DFT results

TaVCo in Amm2 was studied in r2SCAN, where its magnetization M equals 0.0 Bohr magnetons per atom.
ordered Ba0.25Sr0.75Te0.5Se0.5 in No. 166 was studied in r2SCAN, where its V/N equals 36 Å^3/atom.
The (11-22) surface of Re7MnB16 in P-6m2 was studied in r2SCAN, where its work function equals 4.8 eV.
Within r2SCAN+rVV10, Li2TlMgSbSe4 in Cm is found to have a shallow-donor binding energy in the hydrogenic effective-mass approximation of 1.5 meV, a hydrogenic donor radius of 92.8 Å and a total (electronic + ionic) dielectric constant ε0 for screening of a point charge of 55.3.
radium telluride in No. 63 was studied in HSE06+D3, where its calculated VBM–CBM gap equals 2.2 eV.
Within r2SCAN, Zn3SeS2 in Imm2 is found to have a heat of formation of -0.9 eV per atom.
Within r2SCAN, calcium iridate in No. 12 is found to have a shear elastic modulus of 59 GPa and an elastic modulus of 153 GPa.
Within r2SCAN+rVV10, NaO3 in Pcca is found to have a magnetization M of 0.0 Bohr magnetons per atom.
cadmium sulfate in No. 63 was studied in HSE06, where its magnetization M equals 0.0 Bohr magnetons per atom.
Within r2SCAN, CsNiPd3Te2 in No. 38 is found to have a crystal density of 7.32 g/cc, a ΔE vs. competing phases of 85 meV atom⁻¹, a cohesive energy of 3.59 eV per atom and a DOS(EF) of 0.44 per eV per atom.
In2Te in No. 164 was studied in r2SCAN+rVV10, where its heat of formation equals -0.3 eV per atom. Experimentally, In2Te (phase not stated) has a formation enthalpy of -19.1 kcal/mol (298 K).
Within r2SCAN, Hf12N13 (10-3) in No. 2 is found to have a work function of 2.1 eV.
YSc3C3 in No. 161 was studied in TASK, where its calculated TASK band gap indirectness (E_dir − Eg) equals 0.00 eV.
Ni3Rh2AgGa4Bi (001) in No. 129 (slab: large) was studied in RPBE, where its Ead of H using RPBE equals 0.75 eV.
Within HSE06+D3, K7AsS2 in No. 62 is found to have a calculated min. direct gap of 1.52 eV, a bandgap calculated with spin–orbit coupling (SOC) of 1.48 eV, a crystal density of 2.22 g/cc and a ΔE vs. competing phases of 17 meV atom⁻¹.
tantalum pentoxide in No. 71 was studied in HSE06, where its calculated VBM–CBM gap equals 4.8 eV. Measurements on Ta2O5 (phase not stated) find a band gap of 4.0 eV (approximate).
Sc4V7C9 in No. 8 was studied in r2SCAN, where its crystal density equals 4.88 g/cc, its ΔE vs. competing phases equals 94 meV atom⁻¹, its cohesive energy equals 6.43 eV per atom and its DOS(EF) equals 0.48 per eV per atom.
Sc4SbO4(AsO4)3 in No. 115 was studied in r2SCAN, where its magnetization M equals 0.0 Bohr magnetons per atom.
tetragonal Cu3SnS4 (112) was studied in r2SCAN, where its adsorption energy of intact H2O (r²SCAN) equals -0.24 eV.
ScAlO3 in R-3 was studied in LDA, where its crystal density equals 4.10 g/cc and its ΔE vs. competing phases equals 68 meV atom⁻¹. Experimentally, ScAlO3 (perovskite, Pnma) has a density of 4.28 g/cm³.
SnMo2F8 in No. 2 was studied in r2SCAN, where its maximum atomic magnetic moment μ_max equals 1.68 Bohr magnetons, its spontaneous magnetization equals 0.00 T and its E(lowest non-FM order) − E(FM) equals -30 meV per magnetic atom.
Ba4Zn5As4O3 in No. 119 was studied in HSE06, where its calculated min. direct gap equals 0.89 eV.
Within r2SCANh, Zn16Sn7TeO32 in No. 12 is found to have a V/N of 12 Å^3/atom.
Mn3Co20B6 in Fm-3m was studied in r2SCAN, where its maximum atomic magnetic moment μ_max equals 3.47 Bohr magnetons, its spontaneous magnetization equals 1.54 T, its absolute spin polarisation at the Fermi level equals 36 % and its E(lowest non-FM order) − E(FM) equals 26 meV per magnetic atom. In the lab, Mn3Co20B6 (alloy, Fm-3m) shows a saturation moment per atom of 0.6931 μB (6 K, SQUID magnetometry).
Mo3Ge2Si4 in No. 139 was studied in r2SCAN, where its V/N equals 14 Å^3/atom.
ScAu2Al in P63/mmc was studied in r2SCAN, where its incompressibility equals 128 GPa.
Pt2Al2Si in No. 164 was studied in r2SCAN, where its crystal density equals 9.98 g/cc, its ΔE vs. competing phases equals 111 meV atom⁻¹, its cohesive energy equals 5.45 eV per atom and its DOS(EF) equals 0.20 per eV per atom.
Within r2SCAN, Y2AlSi2 (211) in No. 71 is found to have a work function of 3.6 eV.
HgZn7Te8 in F-43m was studied in HSE06, where its calculated VBM–CBM gap equals 1.8 eV.
Within DD-r2SCANH with spin-orbit coupling, Li2Cd3SnP4 in No. 121 is found to have a minimum direct energy gap less the fundamental gap with the dielectric-dependent hybrid DD-r²SCANH of 0.00 eV.
Within HSE06, Ti4Ta2O13 in No. 12 is found to have a calculated VBM–CBM gap of 4.0 eV.
Within r2SCAN, bismuth orthoborate in No. 198 is found to have an optical dielectric constant calculated with r2SCAN of 2.55.